Compound  Symmetry  System  Method  Remark  Result  measured
TaSe2  P-6m2  O substituting for Se (site 3 of 4), 3.12% O  r2SCAN+rVV10  doubtful: the cells may differ in a second way, such as a distortion that only some of them made, so their differences needn't come from the stated change  density of states within about 0.4 eV of the Fermi energy 0.591 states/eV per atom  -
AlAuS2  C2/m  -  r2SCAN+SOC  -  cell volume per atom 19.3 A^3/atom  -
Sr4Pb4S4TeSe3  R3m  -  WC  doubtful: it includes the strain energy of another functional's geometry  mixing energy relative to SrPbSSe and SrPbSTe in the R3m structure 9.429 meV/atom  -
Ir6TaZr  P4/mmm  neutral Ir antisite on the Zr site, pure-element reservoirs, 32-atom supercell  GGA-PBEsol  -  formation enthalpy 4.00 eV  -
Al4Ca2CuGa3  C222  Ga-site Hg (5-fold site), 1 in every 9 substituted  PET-MAD-S 1.6 (machine-learned potential)  -  ΔE_sub 0.21 eV  -
Ir7SbSi10  P1  well-separated dopants  HISS  doubtful: the cells may differ in a second way, such as a distortion that only some of them made, so their differences needn't come from the stated change  density of states within about 0.4 eV of the Fermi energy 0.153 states/eV per atom  -
AgScSn  P-6m2  (11-20) slab, 9.3 Å thick film  r²SCAN  -  average nearest-neighbor distance 2.870 Å; slab thickness between the outermost nuclei 7.372 Å; shortest interatomic distance d_min 2.691 Å  -
HgZn4S3Se2  Imm2  -  HISS  -  electron effective mass 0.17 m0  -
AlBaGaS3Se  Aem2  -  PET-OMAD-S+D3(BJ) (machine-learned potential)  -  Voigt–Reuss–Hill shear modulus 18.68 GPa; polycrystalline Young's modulus (Hill) 47.89 GPa; ω_max(Γ) of the simulation cell 459.1 cm^-1; mixing energy relative to BaGaAlS4 and BaGaAlSe4 in the P4/nbm structure 4.249 meV/atom; VRH Poisson's ratio 0.282; polycrystalline longitudinal sound velocity 3.942 km s⁻¹  -
GaAlSe3  R3c  neutral Ga vacancy, 30-atom cell  WC  -  computed gap between the highest occupied and lowest unoccupied levels 0.000 eV  -
Pd5Ti3  P4/mmm  Pd-site Cd (next to 5 Pd and 5 Ti), 5% Cd doping  r2SCAN+SOC  -  density of states within about 0.4 eV of the Fermi energy 0.697 states/eV per atom  -
F6LiRu  P312  neutral interstitial Xe atom, 24-site supercell  M11  doubtful  computed width of the largest electronic gap close to EF 7.678 eV  -
GeS2Se4Sn2  P3m1  Sn-site Bi (next to 3 S and 3 Se), 1 in every 8 substituted  HSE06+D3(BJ)  doubtful: it includes the strain energy of another functional's geometry  ΔE_sub 1.56 eV  -
germanium diiodide  R-3m  -  HSE06  -  computed Eg^dir 2.618 eV; directionally averaged hole effective mass (harmonic mean) 1.461 m0  GeI2 (P-3m1): band gap 2.59 eV (optical measurement)
Bi2ClEuO4  P4/mmm  neutral Bi antisite on the Eu site, pure-element reservoirs, 32-atom supercell  GGA-PBEsol  -  formation enthalpy 4.83 eV  -
Ba2CaSrTe4  P2/m  Te-site Br (next to 3 Ba, 2 Ca and 1 Sr), 1 in every 16 substituted  HSE06  -  computed width of the largest electronic gap close to EF 2.250 eV; computed gap between the highest occupied and lowest unoccupied levels 0.000 eV  -
AlIn2P3  Cm  (010) slab, 6.1 Å thick film  PBEsol+D3(BJ)  -  electron affinity χ 4.88 eV  -
AgCd2GaS4  Pmn21  -  RS-DDH  -  computed width of the largest electronic gap close to EF 2.409 eV; computed gap between the highest occupied and lowest unoccupied levels 2.409 eV  optical gap 2.15 eV (orthorhombic, 300 K)
FrHgLiSe2  I-4m2  -  GGA-PBEsol  -  enthalpy of formation -0.89 eV per atom  -
InCu5  Pm  -  r²SCAN  -  lattice constant a 2.779 Å; lattice constant b 4.224 Å; c-axis lattice parameter 6.901 Å; D_calc 9.049 g/cm3; average nearest-neighbor distance 2.521 Å; mean nearest-neighbour (NN) distance of indium for a coordination number of 12 2.720 Å  -
C7Hf6Nb  R-3m  neutral vacant Hf site (site 2 of 3), 42-site supercell  OFR2  -  density of states within about 0.4 eV of the Fermi energy 0.277 states/eV per atom  -
GaNiPd  P4/nmm  Pd-site Fe, 1 in every 8 substituted  PET-OMat-S (machine-learned potential)  -  ΔE_sub 1.40 eV  -
NbAuSe2  P63/mmc  -  PET-OMAD-S (machine-learned potential)  -  Voigt–Reuss–Hill shear modulus 31.34 GPa; polycrystalline Young's modulus (Hill) 84.40 GPa; elastic modulus C11 112.1 GPa; elastic modulus C12 48.13 GPa; elastic modulus C13 69.87 GPa; elastic modulus C33 330.1 GPa  -
B2BeC2  Pmmn  neutral Be antisite on the B site (site 3 of 3), pure-element reservoirs, 40-atom supercell  GGA-PBEsol  -  formation enthalpy 2.72 eV  -
Ti3W4  Fmm2  (100) slab, 7.9 Å thick film  PET-OMat-S (machine-learned potential)  -  surface energy per unit area 2.70 J/m^2  -
AuNSr2  R3m  -  LDA  -  directionally averaged hole effective mass (harmonic mean) 2.689 m0  -
Ge2RuZr2  P4/mbm  (100) slab, 9.7 Å thick film  HSE06  -  computed band gap 0.00 eV  -
AgBiCuF8  Cm  -  rev-vdW-DF2  -  enthalpy of formation -1.70 eV per atom  -
In2Mg3Pd4  P-3m1  neutral Mg antisite on the In site, pure-element reservoirs, 36-atom supercell  PET-OMat-S (machine-learned potential)  -  formation enthalpy -0.20 eV  -
α-tungsten trioxide  P4/nmm  W-site Hf, 25% Hf doping  WC  doubtful: the run may have ended in a false, metastable or unconverged electronic or spin state  computed width of the largest electronic gap close to EF 1.566 eV; computed gap between the highest occupied and lowest unoccupied levels 0.000 eV  WO3 (P21/c): band gap 2.8 eV (n-type)
Li4H16As3PC4O12  P1  -  r2SCAN+rVV10  -  cell volume per atom 10.2 A^3/atom  -
Rb2MgHF3  -  (100) film, about 10 Å thick ({100} on the underlying tetragonal axes), with K for the outermost Rb  HSEsol  -  E_vac − E_VBM 5.61 eV  -